Task: estimate the DFT-PBEsol result for intermetallic AuSn4 (I41/a).
Answer: volume 25.2 Å³ per atom
In experiments on AuSn4 (Aea2), the volume is 24.84 Å³/atom (diffraction).

Task: estimate the PET-OMat-S (machine-learned potential) result for intermetallic FeNiLi2 (P4mm).
Answer: lowest optical phonon at the zone centre (negative if imaginary) 160.7 cm⁻¹

Task: estimate the DFT (r2SCAN) result for intermetallic ZrVW (Imma) (+1.2% uniaxial strain along [001]).
Answer: lattice constant a 5.260 Å, lattice constant b 5.299 Å, lattice constant c 7.548 Å, density 10.29 g/cm³, mean distance to the nearest neighbour 2.790 Å and shortest distance from V to its first shell of neighbours 2.649 Å

Task: estimate the DFT (LDA) result for SnGe5SeTe5 (Cm) (remark: doubtful).
Answer: mean electron effective mass 0.28 electron masses

Task: estimate the ωB97X result for CrN2 (P-6m2).
Answer: volume 7.6 Å³ per atom

Task: estimate the hybrid DFT (HSE06) result for MnFeGe (manganese iron germanide) (Pmmn) (at 8 GPa).
Answer: calculated band gap 0.00 eV

Task: estimate the MACE-MPA-0 (machine-learned potential) result for intermetallic InAl2 (I4/mmm).
Answer: shear modulus (Hill average) 9.44 GPa, Young's modulus (Hill average) 26.59 GPa, elastic constant C11 59.43 GPa, elastic constant C12 43.50 GPa, elastic constant C13 40.96 GPa and elastic constant C33 64.60 GPa

Q: What does DFT (LDA) give for GeMg4O5 (I4/mmm) (at 20 GPa)?
A: The calculated band gap is 0.00 eV.

Q: What does TASK give for Na2ScTiO4 (P2/m)?
A: The net magnetic moment is 0.12 μB per atom.

Task: estimate the MACE-MPA-0+D3(BJ) (machine-learned potential) result for BiSbO4 (Cmc21) (remark: without LO-TO splitting).
Answer: highest zone-center phonon frequency 782 cm⁻¹
Experimentally, BiSbO4 (C2/c) has a highest zone-centre phonon of 783 cm⁻¹ (powder, Raman).

Task: estimate the PET-OMat-S (machine-learned potential) result for AlIn3N3As (P3m1).
Answer: volume 17.2 Å³ per atom

Q: What does DFT-PBEsol give for Co2Ni3 (Immm) (remark: doubtful)?
A: The net magnetic moment is 1.05 μB per atom.